Computed values

HSE06 gives Tl3Ca2SbO6 (space group C2/m, no. 12) a calculated minimum direct energy gap of 2.28 eV, a calculated band gap in the presence of spin-orbit coupling of 1.68 eV and a calculated direct band gap with SOC of 2.15 eV.

HSE06 predicts that RhI2Cl (space group C2/m, no. 12) has a calculated minimum direct energy gap of 2.13 eV, a calculated band gap in the presence of spin-orbit coupling of 1.80 eV and a calculated direct band gap with SOC of 2.11 eV.

HSE06 predicts that NbVO4 (space group P21/c, no. 14) has a calculated minimum direct energy gap of 2.61 eV.

HSE06 gives RbScIn2Br6 (space group R-3) a calculated minimum direct energy gap of 3.67 eV and a calculated band gap in the presence of spin-orbit coupling of 3.61 eV.

r²SCAN predicts that sodium niobate (space group Pmn21, no. 31) has a calculated minimum direct energy gap of 2.83 eV. Experiment gives NaNbO3 (Pbcm) a smallest direct gap of 4.45 eV (295 K, spectroscopic ellipsometry).

HSE06 predicts that K2SrI2Cl2 (space group I4/mmm, no. 139) has a calculated minimum direct energy gap of 4.76 eV, a calculated band gap in the presence of spin-orbit coupling of 4.43 eV and a calculated direct band gap with SOC of 4.43 eV.

HSE06 gives TbHS (space group P-6m2) (remark: 4f levels left out) a calculated minimum direct energy gap of 3.04 eV.

HSE06 gives MgGaAlTe2Se2 (space group P1, no. 1) a calculated minimum direct energy gap of 2.74 eV, a calculated band gap in the presence of spin-orbit coupling of 2.53 eV and a calculated direct band gap with SOC of 2.57 eV.

HSE06 predicts that Li2SrCrN3 (space group Pbca) has a calculated minimum direct energy gap of 2.31 eV and a calculated band gap in the presence of spin-orbit coupling of 2.31 eV.

GW (G₀W₀@r²SCAN) gives SrMg2As2 (space group P-3m1, no. 164) a calculated minimum direct energy gap of 2.76 eV, a quasiparticle weight at the valence band maximum of 0.77, a quasi-particle pole strength at the conduction band bottom of 0.79, a calculated band gap in the presence of spin-orbit coupling of 2.32 eV and a calculated direct band gap with SOC of 2.67 eV.

HSE06 gives RbIrSe2 (space group P-3m1, no. 164) a calculated minimum direct energy gap of 2.20 eV, a calculated band gap in the presence of spin-orbit coupling of 1.98 eV and a calculated direct band gap with SOC of 2.13 eV.

HSE06 gives Rb2RhF6 (space group P-3m1, no. 164) a calculated minimum direct energy gap of 2.39 eV.

HSE06 predicts that half-Heusler DyPdBi (remark: 4f levels left out) has a calculated minimum direct energy gap of 0.24 eV.

HSE06 gives GaTaCl6 (space group R-3, no. 148) a calculated minimum direct energy gap of 2.55 eV, a calculated band gap in the presence of spin-orbit coupling of 2.43 eV and a calculated direct band gap with SOC of 2.51 eV.

HSE06 predicts that double perovskite Ba2ErRuO6 (remark: 4f levels left out) has a calculated minimum direct energy gap of 2.35 eV.

HSE06 gives Ho3SbO3 (space group C2/m, no. 12) (remark: 4f levels left out) a calculated minimum direct energy gap of 1.44 eV, a calculated band gap in the presence of spin-orbit coupling of 0.86 eV and a calculated direct band gap with SOC of 1.43 eV.

HSE06 predicts that FeSbO2Cl (space group P1, no. 1) has a calculated minimum direct energy gap of 3.25 eV and a calculated band gap in the presence of spin-orbit coupling of 3.21 eV.

HSE06 predicts that BaSi(AsO4)2 (space group C2/m, no. 12) has a calculated minimum direct energy gap of 5.76 eV and a calculated band gap in the presence of spin-orbit coupling of 5.63 eV.

HSE06 predicts that KYVCl6 (space group P-31c, no. 163) has a calculated minimum direct energy gap of 4.30 eV.

HSE06 gives Ag2InF5 (space group Cmcm, no. 63) a calculated minimum direct energy gap of 3.15 eV and a calculated band gap in the presence of spin-orbit coupling of 2.96 eV.

HSE06 predicts that silver telluride (space group P-3m1, no. 164) has a calculated minimum direct energy gap of 0.49 eV, a calculated band gap in the presence of spin-orbit coupling of 0.29 eV and a calculated direct band gap with SOC of 0.29 eV. When Ag2Te (P21/c) is measured, the band gap is 0.01 eV.

HSE06 gives K2Al2As2O7 (space group P-3m1, no. 164) a calculated minimum direct energy gap of 5.73 eV and a calculated band gap in the presence of spin-orbit coupling of 5.66 eV.

HSE06 gives PtSiS (space group Pbca, no. 61) a calculated minimum direct energy gap of 2.02 eV, a calculated band gap in the presence of spin-orbit coupling of 1.85 eV and a calculated direct band gap with SOC of 2.05 eV.

HSE06 gives Rb2CaCdCl6 (space group Fm-3m, no. 225) a calculated minimum direct energy gap of 5.69 eV and a calculated band gap in the presence of spin-orbit coupling of 5.67 eV.

HSE06 predicts that K2SrAsS4 (space group P1, no. 1) has a calculated minimum direct energy gap of 2.68 eV and a calculated band gap in the presence of spin-orbit coupling of 2.63 eV.

HSE06 gives GdB12H12 (space group Cc) a calculated minimum direct energy gap of 0.89 eV.

HSE06 predicts that YCuSc4S8 (space group R3m, no. 160) has a calculated minimum direct energy gap of 2.12 eV and a calculated band gap in the presence of spin-orbit coupling of 2.09 eV.

r²SCAN gives lithium tetramolybdate (space group P-1, no. 2) a calculated minimum direct energy gap of 2.55 eV.

HSE06 gives RbDyW2O8 (space group P-3m1, no. 164) (remark: 4f levels left out) a calculated minimum direct energy gap of 6.28 eV, a calculated band gap in the presence of spin-orbit coupling of 6.05 eV and a calculated direct band gap with SOC of 6.13 eV.

r²SCAN gives SrLaTa2O3N3 (space group P1, no. 1) a calculated minimum direct energy gap of 1.43 eV and a calculated band gap in the presence of spin-orbit coupling of 1.37 eV.

HSE06 predicts that Sr2N2S (space group C2/c, no. 15) has a calculated minimum direct energy gap of 1.80 eV.

HSE06 predicts that AuAl5Te8 (space group P-42m, no. 111) has a calculated minimum direct energy gap of 1.60 eV, a calculated band gap in the presence of spin-orbit coupling of 1.48 eV and a calculated direct band gap with SOC of 1.55 eV.